Simulation summary

DFT-HSE06 predicts that CdI2-type HfS2 (remark: doubtful: differences from other cells or methods may come from unequal k-meshes, smearings or other settings) has a theoretical minimum direct band gap of 2.763 eV. DFT-PBEsol gives ScTaP2 (P-3m1) (+3% (0001) biaxial strain) an atomic volume of 18 Å³ per atom. DFT-PBE gives BaCaHfZrO6 (Pmmm) (on the lattice of BaPbHfZrO6) a theoretical band gap Eg of 3.3 eV. DFT-PBE gives LaIn2Sn (P4/mmm) (+0.5% (110) biaxial strain) a cell parameter a of 4.735 Å, a c-axis length of 4.966 Å, a mass per unit volume of 7.268 g/cc, a nearest-neighbor distance averaged over all atoms of 3.333 Å, a distance from lanthanum to the closest atom in its first coordination shell of 3.333 Å and a maximum distance from La to its first-shell neighbors of 3.431 Å. DFT-PBEsol predicts that CoP (Pnma) has a density of states N(E) averaged over approximately EF ± 0.2 eV of 0.516 states/eV per atom. MACE-MPA-0 (machine-learned potential) predicts that In2GaAs3 (P3m1) has a VRH shear modulus G of 22.13 GPa, an E_Hill of 58.22 GPa, a C11 of 87.78 GPa, a C12 of 37.18 GPa, a C13 of 30.97 GPa and a C33 of 99.23 GPa. DFT-PBE gives GeSi2O6 (C2) (remark: doubtful) a directionally averaged hole effective mass (harmonic mean) of 3.336 m_0. SevenNet-0 (machine-learned potential) gives Fe2CoMnNi4 (Pmmm) an atomic volume of 11 Å³ per atom. AM05 predicts that B2 CoAl (Pm-3m) (remark: without LO-TO splitting) has a highest phonon wavenumber at q = 0 (without LO–TO splitting) of 346 cm^-1. DFT-r2SCAN gives PbBi2HfO6 (Pmm2) a ΔEf of -1.8 eV per atom. DFT-PBEsol predicts that Cu2InAlO4 (C2/m) (+0.5% (001) biaxial strain) has a total energy per atom referenced to zero strain of 0.544 meV atom⁻¹ and a half-trace of the in-plane stress tensor (compression negative) of 1.481 GPa. DFT-PBEsol predicts that Mn3Pt3Ni2 (P4mm) (remark: not the ground state) has a magnetic moment of 1.4 μB/atom. PW91 predicts that CdHgSTe (P3m1) (-1% (0001) biaxial strain) has a theoretical band gap Eg of 0.0 eV. GFN1-xTB (tight binding) gives hexagonal-diamond Ge (P63/mmc) a lowest ω_opt(Γ) (< 0 if imaginary) of 48.95 cm^-1. PET-MAD-S 1.6 (machine-learned potential) predicts that TaGe (P63/mmc) has a ΔEf of 0.3 eV per atom. DFT-PBEsol gives Ba3ZrTi2O9 (Amm2) ((001)-plane biaxial strain: +2%, cell clamped out of plane) a total energy per atom referenced to zero strain of 12.14 meV atom⁻¹ and a half-trace of the in-plane stress tensor (compression negative) of 6.921 GPa. DFT-PBEsol gives Hf5ZrN6 (P-6m2) (-3% biaxial strain in the (0001) plane) a theoretical band gap Eg of 0.0 eV. DFT-PBEsol gives Ga3AsP2O12 (C2) an ε(0) of 6. SevenNet-0+D3(BJ) (machine-learned potential) gives Hf2ZrSe6 (P-3m1) (+1.6% biaxial strain in the (0001) plane, other dimensions held) (remark: without LO-TO splitting) a highest phonon wavenumber at q = 0 (without LO–TO splitting) of 238 cm^-1. DFT-PBE predicts that RbKAu6S4 (Cm) (-2.25% uniaxial strain along [001]) has a maximum distance from K to its first-shell neighbors of 4.004 Å and a mean strain normal to the load axis of 1.046 %. PBE+D3 gives PbSnSb2 (R3m) an atomic volume of 42 Å³ per atom. PET-MAD-S 1.6+D3(BJ) (machine-learned potential) predicts that CdMg3S3Te (P3m1) (+2% (0001) biaxial strain) has a total energy per atom referenced to zero strain of 5.243 meV atom⁻¹ and a half-trace of the in-plane stress tensor (compression negative) of 1.640 GPa. rev-vdW-DF2 gives h-BN (P63/mmc) (-2% biaxial strain in the (0001) plane) (remark: without LO-TO splitting) a highest phonon wavenumber at q = 0 (without LO–TO splitting) of 1459 cm^-1. As measured, unstrained BN (hexagonal, AA' stacking, P63/mmc) has a highest zone-centre phonon of 1367 cm⁻¹ (infrared spectroscopy). DFT-PBEsol predicts that W3Nb2 (I4/mmm) has a bulk elastic modulus of 263 GPa.